r2SCAN predicts that TaNbAsSb (Cm) has a theoretical density of 10.12 g/cc, an average nearest-neighbour interatomic distance of 2.659 Å, a unit-cell edge length a of 12.48 Å, a unit-cell parameter b of 3.570 Å, a unit cell dimension c of 7.220 Å and a conventional unit-cell parameter β of 106.2 deg.
r2SCAN gives monoclinic Au2B2Ni3 (C2/m) an average of the 2 shortest interatomic distances from the Au site of 2.404 Å.
PBEsol gives 4H hexagonal metallic silver (-3% axial strain in the [0001] direction) (remark: doubtful: the k-mesh, or the interpolation on it, may be too coarse) a strain energy of 7.360 meV per atom and a σ_uniaxial (tensile > 0) of -3.760 GPa.
PBEsol predicts that rhombohedral BaFeLa2 (R-3m) has a bulk modulus B of 20 GPa.
SevenNet-0+D3(BJ) (machine-learned potential) predicts that tetragonal carbon bisulfide (P4_2/mnm) (at 4 gigapascals) (remark: doubtful: it relaxed to a cell whose proportions differ from the given one's by over 8%) has a bulk modulus B of 31 GPa.
HSE06 gives orthorhombic Ga2InLa3Rh2 (Amm2) a formation enthalpy of -0.8 eV/atom.
r2SCAN+D3(BJ) gives triclinic C20H19NO4 (P-1) a calculated bandgap of 2.1 eV.
r2SCAN gives LaInO3 (Pm-3m) a mean atomic volume of 14 A^3/atom. In experiments on LaInO3 (Pnma), the volume is 13.97 Å³/atom (295 K, diffraction).
r2SCAN predicts that cubic CoHfIrSc (F-43m) ((110) plane strained biaxially by -1%) has a net magnetic moment μ of 0.3 μB per atom.
r2SCAN gives Cd4SSe2Te (I-42m) a θ_D from elastic constants of 183.2 K.
PBEsol predicts that tetragonal NiSiSm (I4_1md) has a mean atomic volume of 19 A^3/atom.
SevenNet-0 (machine-learned potential) predicts that rhombohedral Al2Co4CrRu (R-3m) has a bulk modulus B of 217 GPa.